Crystal & Space group & Case & Method & Remark & Result & observed \\
\hline
trigonal B$_{3}$PAsSb(11$\bar{2}$0) slab & #156 & t$_{film}$ = 5.1 Å & WC & - & E$_{vac}$ − E$_{F}$ 5.33 eV & - \\
Ti2CN & R-3m & (11-20) surface, 7.5 Å film & r²SCAN+D3(BJ)-ATM & - & surface energy σ 3.69 J/m2 & - \\
orthorhombic TiCs$_{2}$Cl$_{4}$Br$_{2}$ & #44 & - & DFT (PBE) & - & computed band gap E$_{g}$ 1.62 eV & - \\
rhombohedral Ti$_{4}$C$_{3}$N & #166 & neutral V$_{\mathrm{C}}$ center (site 2 of 2), supercell of 32 atoms & DFT (PBEsol) & - & DOS near E$_{F}$ (about ±0.4 eV) 0.280 states/eV per atom & - \\
rhombohedral MgPbSe$_{2}$(11$\bar{2}$0) slab & #166 & t$_{film}$ = 4.1 Å & DFT (PBEsol) & - & surface energy σ 0.30 J/m2 & - \\
trigonal Ge$_{3}$C & #156 & neutral V$_{\mathrm{Ge}}$ center (site 6 of 6), supercell of 32 atoms & DFT (PBEsol) & doubtful: a label or description may not fit the structure that was computed & average outward movement of the atoms coordinating the defect site -0.016 Å; max. displacement of host atoms 2.069 Å & - \\
Na5ClBr4 & I4/mmm & (100) surface, 8.4 Å film & SevenNet-0 (machine-learned potential) & - & surface energy σ 0.27 J/m2 & - \\
rhombohedral GaSc$_{2}$YN$_{4}$ & #160 & neutral Sc$_{\mathrm{Y}}$ center, 32-atom simulation cell, with respect to the elemental phases & PET-MAD-S 1.6+D3(BJ) (machine-learned potential) & - & defect formation enthalpy ΔH$_{f}$ -0.72 eV & - \\
alpha-Ga2O3 & R-3c & neutral O interstitial, 40-atom cell, Ga-rich & PET-OMat-S (machine-learned potential) & - & defect formation enthalpy ΔH$_{f}$ 5.92 eV & - \\
tetragonal Al$_{4}$ZnNi(100) slab & #97 & t$_{film}$ = 12.1 Å & r2SCAN meta-GGA & - & E$_{vac}$ − E$_{F}$ 4.33 eV & - \\
AlB2-type ScB2 & P6/mmm & - & PET-OMat-S (machine-learned potential) & - & formation enthalpy -0.83 eV atom⁻¹ & formation enthalpy = -307 kJ/mol (AlB2 type, solution calorimetry) \\
monoclinic hafnium trialuminide (HfAl$_{3}$) & #12 & neutral V$_{\mathrm{Al}}$ center (site 1 of 3), supercell of 32 atoms & r2SCAN meta-GGA & - & average outward movement of the atoms coordinating the defect site -0.013 Å; max. displacement of host atoms 0.053 Å & - \\
orthorhombic ordered Na$_{0.75}$Li$_{0.25}$Br$_{0.5}$Cl$_{0.5}$ & #35 & - & DFT (PBE) & - & average distance between Cl and its 4 nearest neighbours 2.647 Å & - \\
orthorhombic NiCo$_{3}$Si$_{8}$ & #47 & neutral Si$_{\mathrm{i}}$ center, 24-atom simulation cell, with respect to the elemental phases & DFT (PBEsol) & - & defect formation enthalpy ΔH$_{f}$ 3.00 eV & - \\
HfTi2Co3Ge2Si & Pm & - & MACE-MPA-0 (machine-learned potential) & - & Voigt–Reuss–Hill shear modulus 75.28 GPa; aggregate Young's modulus Y (VRH) 197.9 GPa; maximum zone-centre vibrational frequency of the computational cell 392.6 cm^-1; ΔE$_{mix}$ vs. P3 Ti$_{3}$Co$_{3}$Ge$_{2}$Si and P3 Hf$_{3}$Co$_{3}$Ge$_{2}$Si 2.258 meV/atom & - \\
trigonal PtPI & #156 & sheet, 4 monolayers & DFT-LDA & doubtful & E$_{vac}$ − E$_{F}$ 4.39 eV & - \\
trigonal Hf$_{3}$S$_{3}$TeSe$_{2}$ & #157 & - & PBE+D3(BJ) & - & V/N 23.9 Å³ per atom & - \\
BaScO2I & Cmcm & (100) surface, 6.0 Å film & DFT (PBEsol) & - & electron affinity χ 3.80 eV & - \\
cubic Co$_{2}$CrSi & #225 & - & r2SCAN meta-GGA & - & a 5.589 Å & - \\
tetragonal ordered Hf$_{0.5}$Zr$_{0.5}$GeO$_{4}$ & #82 & Bi$_{\mathrm{Ge}}$ center (site 1 of 2), 1 out of 4 & DFT (PBE) & - & a 5.024 Å; unit-cell edge length c 10.71 Å; average distance from the dopant site to its 4 nearest neighbors 2.124 Å; atomic volume change ΔΩ/Ω$_{0}$ 5.742 % & - \\
orthorhombic Ga$_{2}$NAs(100) slab & #31 & t$_{film}$ = 5.4 Å & PET-OMat-S (machine-learned potential) & - & surface energy σ 0.62 J/m2 & - \\
HfTiW2O8 & P1 & - & r2SCAN meta-GGA & - & V/N 10.5 Å³ per atom & - \\
cubic HgCsCl$_{3}$ & #221 & neutral V$_{\mathrm{Hg}}$ center, 40-atom simulation cell, with respect to the elemental phases & AM05 & - & defect formation enthalpy ΔH$_{f}$ 2.00 eV & - \\
tetragonal ZnCuBaAs$_{2}$ & #119 & Ni$_{\mathrm{Zn}}$ center, 20% Ni substitution & DFT (PBE) & doubtful & unit-cell edge length c 12.68 Å & - \\
YInScAlN4 & P2/m & - & DFT (PBE) & - & K$_{0}$ 183 GPa & - \\
tetragonal Sr$_{2}$K$_{5}$Sb$_{3}$ & #139 & - & PBE+D4 & - & electron effective mass m* 0.16 mₑ & - \\
monoclinic yttrium orthoniobate (YNbO$_{4}$) & #13 & - & DFT (PBEsol) & - & a 5.087 Å; cell parameter along the b axis 5.389 Å; unit-cell edge length c 5.278 Å & - \\
MnP-type palladium monogermanide & #62 & - & DFT (PBE) & - & V/N 16.6 Å³ per atom & volume = 15.75 Å³/atom (diffraction) \\
Sc5InN6 & P2/m & C substituting for N (site 3 of 4), 1 in 12 & DFT (PBE) & - & a 5.585 Å; cell parameter along the b axis 3.232 Å; unit-cell edge length c 7.912 Å; average distance from the dopant site to its 6 nearest neighbors 2.295 Å; atomic volume change ΔΩ/Ω$_{0}$ 0.935 % & - \\
orthorhombic GeSc$_{2}$Se$_{2}$Te$_{2}$(010) slab & #44 & t$_{film}$ = 8.7 Å & PW91 & - & valence band maximum below the vacuum level 4.90 eV & - \\
cubic Y$_{3}$LaSe$_{4}$ & #221 & Lu$_{\mathrm{La}}$ center, 1 out of 4 & DFT-LDA & - & DOS near E$_{F}$ (about ±0.4 eV) 0.516 states/eV per atom & - \\
tetragonal ordered PbZr$_{0.5}$Ti$_{0.5}$O$_{3}$ & #107 & - & DFT (PBE) & doubtful: it includes the strain energy of another functional's geometry & formation enthalpy -2.37 eV atom⁻¹ & - \\